DFT results

Task: estimate the PBE+D3 result for In2Ga3As5 in C2 (-3.6% uniaxial strain along [100]).
Answer: mean atomic volume 25.5 Å³ per atom

Q: What does r²SCAN+D3(BJ) give for BrMoTe4 in P-1 (at 1 GPa)?
A: The longest Br bond length in the first coordination shell is 3.165 Å and the dilatation ΔV/V is -3.861 %.

Q: What does MACE-MPA-0 (machine-learned potential) give for IrSi4Ti3 in Pm (-0.5% biaxial strain in the (001) plane)?
A: The energy relative to the unstrained structure is 0.430 meV per atom and the half-trace of the in-plane stress tensor (compression negative) is -0.963 GPa.

Task: estimate the r²SCAN+rVV10 result for WReSe4 in P-6m2.
Answer: N(E) within ~0.2 eV of EF 0.546 states/eV per atom

Task: estimate the DFT (PBEsol) result for Na3AsSe3 in P213 (-1.2% biaxial strain in the (001) plane).
Answer: mean atomic volume 24.1 Å³ per atom

Q: What does PBE+D3(BJ) give for 3R-tungsten(IV) sulfide in R3m (at 0.5 GPa) (remark: without LO-TO splitting)?
A: The highest-frequency Γ mode without LO–TO splitting is 434 cm⁻¹.
In experiments on WS2 (P63/mmc), the highest zone-centre phonon is 438 cm⁻¹ (at 300 K, by infrared reflectance, on a pressed pellet).

Q: What does PBE0@PBE give for NaAgCl2 in P4/mmm?
A: The calculated bandgap energy is 3.58 eV.

Q: What does GFN1-xTB (tight binding) give for As2B4NP in Pmm2 (at 4.5 GPa)?
A: The mean atomic volume is 12.9 Å³ per atom.

Q: What does DFT (PBEsol) give for TiWC2 in Pmm2?
A: The mean atomic volume is 10.4 Å³ per atom.

Task: estimate the DFT (PBE) result for AlP2Sc in R3m.
Answer: crystal density 2.371 g/cm³, average distance from each atom to its closest neighbor 2.435 Å, unit-cell edge length a 3.993 Å, c lattice constant 20.38 Å and average distance from the P site to its 4 nearest neighbors 2.482 Å

Task: estimate the DFT (PBEsol) result for NiCu2Al in P2/m (+3.6% biaxial strain in the (010) plane).
Answer: N(E) within ~0.2 eV of EF 0.434 states/eV per atom, average Fermi velocity 5.468 10⁵ m/s, energy relative to the unstrained structure 20.53 meV per atom and half-trace of the in-plane stress tensor (compression negative) 7.961 GPa

Q: What does rigid-ion Morse (force field) give for O6Si2Sn in C2 (remark: doubtful: it relaxed to a cell whose proportions differ from the given one's by over 8%)?
A: The mean atomic volume is 14.8 Å³ per atom.

Task: estimate the DFT (PBE) result for ZrTi2GeO8 in P2 (-1.5% uniaxial strain along [010]).
Answer: energy relative to the unstrained structure 1.327 meV per atom and σ (uniaxial, tension positive) -2.265 GPa

Task: estimate the PET-OMAD-S (machine-learned potential) result for Co2SSb2O in Pm (-0.75% biaxial strain in the (010) plane).
Answer: energy relative to the unstrained structure 1.167 meV per atom and half-trace of the in-plane stress tensor (compression negative) -1.609 GPa

Q: What does r2SCAN meta-GGA give for Fe3MnNiPt in P4mm (-2.25% biaxial strain in the (001) plane, other dimensions held)?
A: The N(E) within ~0.2 eV of EF is 0.410 states/eV per atom, the degree of spin polarisation around EF is 13.63 % and the largest on-site spin moment is 3.018 Bohr magnetons.

Task: estimate the LDA (VWN) result for CuAu-I-type MnPd.
Answer: N(E) within ~0.4 eV of EF 0.533 states/eV per atom and largest on-site spin moment 3.718 Bohr magnetons
Experiment gives MnPd (CuAuI type, P4/mmm) an ordered moment of 4.4 μB (for Mn, 298 K, neutron diffraction).

Q: What does DFT (PBE) give for BiPbSbSn in R3m?
A: The enthalpy of formation is 0.14 eV per atom.

Task: estimate the MACE-MPA-0 (machine-learned potential) result for B2Ba2HgO6 in R-3m (at 5 GPa).
Answer: mean atomic volume 13.9 Å³ per atom

Q: What does PW91+U give for NiO (nickelous oxide) in R-3m (+2.4% biaxial strain in the (11-20) plane)?
A: The largest on-site spin moment is 1.714 Bohr magnetons.
Experiment gives unstrained NiO (rhombohedral, R-3m) an ordered moment of 2 μB (for Ni, neutron diffraction).

Q: What does GW (G₀W₀@LDA) give for wurtzite gallium monophosphide?
A: The calculated minimum direct energy gap is 2.094 eV.
Experiment gives GaP (wurtzite, P63mc) a band gap of 2.13 eV (nanostructure, 4 K).

Task: estimate the PET-OMAD-S (machine-learned potential) result for 2H-CuGaO2 in P63/mmc.
Answer: B0 162 GPa
In the lab, CuGaO2 (delafossite, R-3m) shows a bulk modulus of 202 GPa (powder).

Q: What does DFT (PBEsol) give for SnO2 (tin(IV) oxide) in P6222?
A: The calculated minimum direct energy gap is 1.695 eV.
In the lab, SnO2 (P42/mnm) shows a band gap of 3.5 eV (approximate).

Q: What does DFT (PBE) give for Ba2ScTaO6 in Amm2?
A: The unit-cell edge length a is 8.393 Å, the b lattice parameter is 5.876 Å, the c lattice constant is 5.888 Å, the crystal density is 6.822 g/cm³ and the average distance from each atom to its closest neighbor is 2.167 Å.

Task: estimate the r2SCAN meta-GGA result for FeLi2Te2 in P-4m2 (spins alternating (100) planes).
Answer: largest on-site spin moment 3.389 Bohr magnetons

Q: What does r²SCAN+rVV10 give for HfGeTi2S8 in Pmm2?
A: The enthalpy of formation is -1.23 eV per atom.

Q: What does r²SCAN+rVV10 give for Ge2InSbSe5 in P3m1?
A: The mean atomic volume is 24.6 Å³ per atom.

Q: What does DFT (PBEsol) give for Li2GeMoO6 in R-3 (remark: doubtful)?
A: The electron effective mass m* is 1.24 m_0.

Q: What does DFT (PBEsol) give for NbO4V in P-4m2?
A: The N(E) within ~0.2 eV of EF is 0.328 states/eV per atom, the degree of spin polarisation around EF is 84.24 % and the largest on-site spin moment is 1.700 Bohr magnetons.

Task: estimate the r2SCAN meta-GGA result for Al5GaZr6 in C2/m.
Answer: N(E) within ~0.4 eV of EF 0.646 states/eV per atom

Task: estimate the r²SCAN+rVV10 result for GeO8Si2Sn in Immm.
Answer: harmonic mean of the directional hole effective masses 1.328 m_0

Q: What does DFT (PBE) give for a sheet of WReS4 (+1% uniaxial strain in its plane, at right angles to a shortest lattice vector)?
A: The N(E) within ~0.2 eV of EF is 0.435 states/eV per atom.

Q: What does r2SCAN meta-GGA give for otavite (cadmium(II) carbonate) (-3.6% biaxial strain in the (10-10) plane)?
A: The mean atomic volume is 11.1 Å³ per atom.
Experimentally, unstrained CdCO3 (R-3c) has a volume of 11.39 Å³/atom (diffraction).